Computed values

Ti2WPt3 (No. 156), pressurized to 6 GPa
functional: PBEsol
remark: doubtful: the average over energy may be far from the value at the Fermi level itself, and can even change the other way
electronic DOS in a window of about ±0.2 eV centered on the Fermi energy: 1.088 states/eV per atom

NiCuAl (No. 74), pressurized to 3 GPa
functional: r2SCAN-L
electronic DOS in a window of about ±0.2 eV centered on the Fermi energy: 0.503 states/eV per atom

Nb4Ru5Ag (C2/m)
functional: PBEsol
electronic DOS in a window of about ±0.2 eV centered on the Fermi energy: 0.628 states/eV per atom
VRH shear modulus G: 81.84 GPa
Young's modulus (Voigt–Reuss–Hill average): 220.2 GPa
Voigt-Reuss-Hill Poisson ratio ν_VRH: 0.345
longitudinal sound velocity v_l (polycrystalline): 5.716 km s⁻¹
aggregate shear-wave velocity V_S: 2.779 km s⁻¹

NiPtAu2Ag4 (No. 6), under biaxial strain of +3% in the (001) plane, other dimensions fixed
functional: r²SCAN
electronic DOS in a window of about ±0.2 eV centered on the Fermi energy: 0.490 states/eV per atom
E_strained − E_unstrained: 26.40 meV atom⁻¹
average in-plane stress (tensile positive): 7.923 GPa

MgTiPt6 (P4/mmm)
functional: LDA
electronic DOS in a window of about ±0.2 eV centered on the Fermi energy: 0.651 states/eV per atom

Fe3Ga (Pm-3n)
functional: PBEsol
electronic DOS in a window of about ±0.2 eV centered on the Fermi energy: 0.655 states/eV per atom
spin polarisation of the electronic states near the Fermi level: -4.07 %
largest on-site spin moment: 2.172 Bohr magnetons
measured: Fe3Ga (Fm-3m): ordered moment = 1.7 μB (for Fe)

InGa3BAs5 (No. 160), pressurized to 2 GPa
functional: SCAN
electronic DOS in a window of about ±0.2 eV centered on the Fermi energy: 0.026 states/eV per atom

stannite BeCu2SnSe4 (No. 121), in the BeCu2GeSe4 lattice
functional: PBEsol
electronic DOS in a window of about ±0.2 eV centered on the Fermi energy: 0.075 states/eV per atom